Computed values

Measurements on unstrained Bi2O3 (P21/c) find a band gap of 2.8 eV (approximate). We ran evGW0@PBEsol on α-Bi2O3 (space group P21/c) (+1.6% biaxial strain in the (001) plane) and found that its calculated Eg is 3.24 eV.
When Sc₃Pd₂Zn₃ (space group #189) is calculated with PBEsol, the softest optical mode frequency at q = 0 (negative if unstable) is 52.54 cm⁻¹.
We ran HSE06+D3 on HfPtSSe₃ (space group #156) (biaxial ε∥ = +3%, (0001) plane) and found that its softest optical mode frequency at q = 0 (negative if unstable) is 20.38 cm⁻¹.
When Cs₂LaBiTe₄ (space group #10) is calculated with HSE06, the calculated minimum direct band gap is 2.072 eV.
We ran mTASK on AgInRuH₆ (space group #149) and found that its orientationally averaged effective hole mass (harmonic average) is 0.586 m0.
We ran PBEsol on RbNa₂CuO₂ (space group #58) and found that its softest optical mode frequency at q = 0 (negative if unstable) is 43.95 cm⁻¹, its average high-frequency dielectric constant is 3.555 and its mean long-wavelength refractive index is 1.885.
When GeS2O8 (space group C2/m) is calculated with r2SCAN+rVV10, the ΔEf is -1.37 eV atom⁻¹.
We ran PBEsol on Y₂CN₂O₂ (space group #164) (under +4.5% shear between [112̄0] and [11̄00]) and found that its calculated minimum direct band gap is 3.873 eV.
We ran HSE06 on MgIn₂ZrN₄ (space group #121) and found that its ΔEf is -0.60 eV atom⁻¹.
When Sc2HfCu (space group P4/mmm) (+1% uniaxial strain along [001]) is calculated with r²SCAN, the cell length a is 3.155 Å, the lattice parameter c is 8.102 Å, the crystallographic density Dx is 6.835 g/cc, the average nearest-neighbor distance is 2.903 Å, the shortest Sc nearest-neighbour distance is 2.819 Å and the longest Sc bond length in the first coordination shell is 3.448 Å.
In experiments on Sb2Te3 (R-3m), the volume is 31.24 Å³/atom (diffraction). When Sb₂Te₃ (space group #164) is calculated with optB86b-vdW, the cell volume per atom is 33.4 Å3/atom.
When NaICl₂ (space group #15) (biaxial ε∥ = -1%, (001) plane) is calculated with PBE0, the calculated minimum direct band gap is 3.604 eV, the strain-induced change in total energy is 0.275 meV per atom and the avg. in-plane stress (+ = tension) is -0.142 GPa.
We ran PET-OMat-S (machine-learned potential) on AgAl₂B₆ (space group #191) (remark: without LO-TO splitting) and found that its highest phonon wavenumber at q = 0 (without LO–TO splitting) is 909 cm⁻¹.
When PdNiGe (space group #129) (+1% strain applied along the [001] axis) is calculated with LDA, the calculated Eg is 0.00 eV.
When CaAlLaAg (space group P4mm) is calculated with PBEsol, the out-of-plane (c-axis) ρλ product is 54.18 10⁻¹⁶ Ω m², the Poisson's ratio from the Hill-averaged bulk and shear moduli is 0.303, the polycrystalline longitudinal sound velocity is 3.839 km s⁻¹, the transverse sound velocity vt of the polycrystalline aggregate is 2.041 km s⁻¹ and the Debye temperature from elastic constants is 231.2 K.
When Sb₂SSeTe (space group #11) (biaxial ε∥ = +3%, (010) plane) is calculated with r2SCAN+D3(BJ), the εzz (z normal to the (010) plane) is -0.792 %.